First-principles data

| compound | space group | case | theory | result | measured |
|---|---|---|---|---|---|
| orthorhombic KLi6I7 | Cmc2_1 | - | r²SCAN+rVV10 | largest longitudinal piezoelectric stress coefficient 0.27 C/m²; largest longitudinal piezoelectric strain coefficient 23.7 pC/N; largest longitudinal piezoelectric voltage coefficient 440.0 mV m/N; largest piezoelectric shear coefficient 31.2 pC/N; hydrostatic piezoelectric coefficient 1.3 pC/N; largest coupling of a longitudinal thickness vibration 6.9 % | - |
| PtZnSn | Pnma | - | r²SCAN+rVV10 | volume 17.5 Å³/atom | - |
| trigonal NaAuSc2O4 | P-3m1 | - | r²SCAN+rVV10 | magnetic moment 0.00 μB/atom | - |
| cubic Cs2NaAlCl6 | Fm-3m | - | DFT-LDA | reflectance at 58.4 nm by TDDFT 11.0 %; reflectance at 30.4 nm by TDDFT 0.34 %; depth of absorption at 58.4 nm by TDDFT 11.4 nm; depth of absorption at 30.4 nm by TDDFT 117.1 nm; depth of absorption at 30.4 nm over that at 58.4 nm 10.2 | - |
| tetragonal Ba7Mg | P4/mmm | - | r²SCAN | volume 61.4 Å³/atom | - |
| trigonal Ni8Ga9 | P-3m1 | - | r²SCAN | density 8.62 g/cm³; cohesive energy 4.06 eV/atom; states at Fermi level 0.385 per eV per atom | - |
| orthorhombic NiRhIr | Imm2 | - | r²SCAN | formation energy 0.02 eV/atom | - |
| rhombohedral BaReN3 | R3m | temperature: 300, grain: 50 | Boltzmann equation in PET-MAD, on a structure that the potential relaxed and DFT didn't | share of the lattice thermal conductivity that is tunnelling between modes at 300 K by the Boltzmann equation in a learned potential 2 %; share of the heat-carrying phonons' scattering that is by four-phonon collisions at 300 K by the Boltzmann equation in a learned potential 5 %; free path beyond which half of the heat is carried at 300 K by the Boltzmann equation in a learned potential 44.4 nm; mean lattice thermal conductivity in grains of 50 nm at 300 K by the Boltzmann equation in a learned potential 10.29 W/(m K) | - |
| cubic SrCaNH | F-43m | - | r²SCAN | density 3.33 g/cm³; energy above competing phases 17 meV/atom; cohesive energy 3.59 eV/atom | - |
| rhombohedral Li3SeCl | R3m | - | r²SCAN+rVV10 | density 2.34 g/cm³; energy above competing phases 51 meV/atom; cohesive energy 3.43 eV/atom | - |
| monoclinic YInGe2O7 | C2 | - | a calculation of effective masses (r²SCAN on HSE06's structure, without spin-orbit coupling) | hole mass in the lightest direction 1.25 mₑ; hole mass in the heaviest direction 5.82 mₑ; holes' distance to the next band at their edge 0.43 eV; electrons' least distance to the next band, among the states near their edge 2.84 eV; holes' least distance to the next band, among the states near their edge 0.20 eV | - |
| hexagonal TlMo3Te3 | P6_3/m | - | r²SCAN+rVV10 | volume 25.8 Å³/atom | volume = 25.20 Å³/atom (diffraction) |
| tetragonal SrHg3Bi | I4mm | - | r²SCAN | computed band gap 0.00 eV | - |
| hexagonal NaMgSn | P6_3/mmc | - | r²SCAN+rVV10, for the best-conducting or the mean polarisation | energy of the lowest plasmon for the best-conducting or the mean polarisation 3.48 eV | - |
| monoclinic PbAl2I2Br6 | C2/m | - | rev-vdW-DF2 | magnetic moment 0.00 μB/atom | - |
| rhombohedral Cs2Tl2V2O7 | R-3m | - | HSE | computed band gap 3.59 eV | - |